Compound  Space group  Functional  r2SCAN-calculated K_Reuss at room temperature [GPa]  observed
CuNi7P16  P-1  r2SCAN, Reuss's bound at 300 K  95.4  -
Al9Os3Pa2  Cmcm  r2SCAN, Reuss's bound at 300 K  152  -
LaCa2SbO6  Pc  r2SCAN, Reuss's bound at 300 K  128.3  -
ordered Cs0.5K0.5MgF3  Fm-3m  r2SCAN, Reuss's bound at 300 K  68.6  -
In3CuP2S2  P-4m2  r2SCAN, Reuss's bound at 300 K  68  -
Cd5NiLu  Cmcm  r2SCAN, Reuss's bound at 300 K  66.1  -
Al8Os3MoPa2  Cmcm  r2SCAN, Reuss's bound at 300 K  155.4  -
InLaLi2  Fm-3m  r2SCAN, Reuss's bound at 300 K  37.6  -
2H-NbLiS2  -  r2SCAN, Reuss's bound at 300 K  79  -
B1 LaS  -  r2SCAN+rVV10, Reuss's bound at 300 K  83.8  bulk modulus = 89 GPa (powder, synchrotron X-ray diffraction in a diamond anvil cell)
Pb2CdPd5Mg2  R3m  r2SCAN, Reuss's bound at 300 K  97.6  -
Fe4LaP12  Im-3  r2SCAN, Reuss's bound at 300 K  156.5  bulk modulus = 150 GPa (powder, high-pressure synchrotron XRD)